{"formula": "Bi4Sb2Te5Se", "sg": "P3m1", "case": "+2% biaxial strain in the (0001) plane", "xc": "PBE+D3(BJ)", "V/N [A^3/atom]": 32.6}
{"formula": "aluminium vanadate", "sg": "I4̄m2", "case": "-0.5% (100) biaxial strain", "xc": "PBE0", "calculated Eg [eV]": 2.34}
{"formula": "STO", "sg": "R3m", "xc": "MACE-MPA-0 (machine-learned potential)", "G_Hill [GPa]": 63.56, "Hill-averaged Young's modulus [GPa]": 163.9, "C11 [GPa]": 271.5, "C12 [GPa]": 85.98, "C13 [GPa]": 55.67, "C33 [GPa]": 237.0, "observed": "SrTiO3 (Pm-3m): shear modulus 115 GPa, Young's modulus 267 GPa"}
{"formula": "Ti₂CuAl", "sg": "Pmmm", "case": "sheared by +4.5% between the [001] and [100] axes", "xc": "r²SCAN", "calculated Eg [eV]": 0.00}
{"formula": "SiSn", "sg": "P63mc", "xc": "vdW-DF-cx", "V/N [A^3/atom]": 27.3}
{"formula": "GaAlPBi", "sg": "Ima2", "xc": "MS2", "remark": "doubtful: it includes the strain energy of another functional's geometry", "enthalpy of formation [eV/atom]": -0.13}
{"formula": "ordered Ga₀.₅Al₀.₅As", "sg": "P3m1", "xc": "GW (G0W0@PBE)", "calculated minimum vertical band gap [eV]": 1.542}
{"formula": "PbCuTe2", "sg": "P4/mmm", "xc": "PBE", "average DOS within approximately ±0.2 eV of the Fermi level [states/eV per atom]": 0.685}
{"formula": "NaBBr₄", "sg": "Cmcm", "xc": "PBE+D3(BJ)", "cell parameter a [Å]": 9.363, "b-axis lattice constant [Å]": 7.571, "c lattice constant [Å]": 9.592, "theoretical density [g/cm^3]": 3.452, "⟨dNN⟩ [Å]": 2.194}
{"formula": "Sr₂InTaO₆", "sg": "C2/m", "case": "+3% (100) biaxial strain", "xc": "PBE", "calculated Eg [eV]": 3.52, "observed": "unstrained Sr2InTaO6 (P21/c): band gap 3.84 eV (powder, diffuse reflectance)"}
{"formula": "B2 ScRu", "sg": "Pm-3m", "case": "+3% biaxial strain in the (111) plane, other dimensions held", "xc": "PBEsol", "remark": "without LO-TO splitting", "highest Γ-point phonon frequency [1/cm]": 206}
{"formula": "magnesium acetylide", "sg": "C2/c", "xc": "PBEsol", "calculated Eg [eV]": 2.81}
{"formula": "Au2Ge", "sg": "P63/mmc", "xc": "PET-OMat-S (machine-learned potential)", "enthalpy of formation [eV/atom]": 0.07}
{"formula": "silicon dioxide", "sg": "Fd3̄m", "case": "+2.4% uniaxial strain parallel to [001]", "xc": "PET-OMat-S (machine-learned potential)", "ΔE vs. the undeformed cell [meV/atom]": 2.683, "uniaxial stress (tension positive) [GPa]": 2.113}
{"formula": "NaBiSn₂O₆", "sg": "P4mm", "case": "in the NaBiTi₂O₆ lattice", "xc": "HSE06", "calculated Eg [eV]": 3.33}
{"formula": "Sr₃NbTi₂O₉", "sg": "P4/mmm", "case": "-4.5% (001) biaxial strain", "xc": "PBE", "V/N [A^3/atom]": 11.9}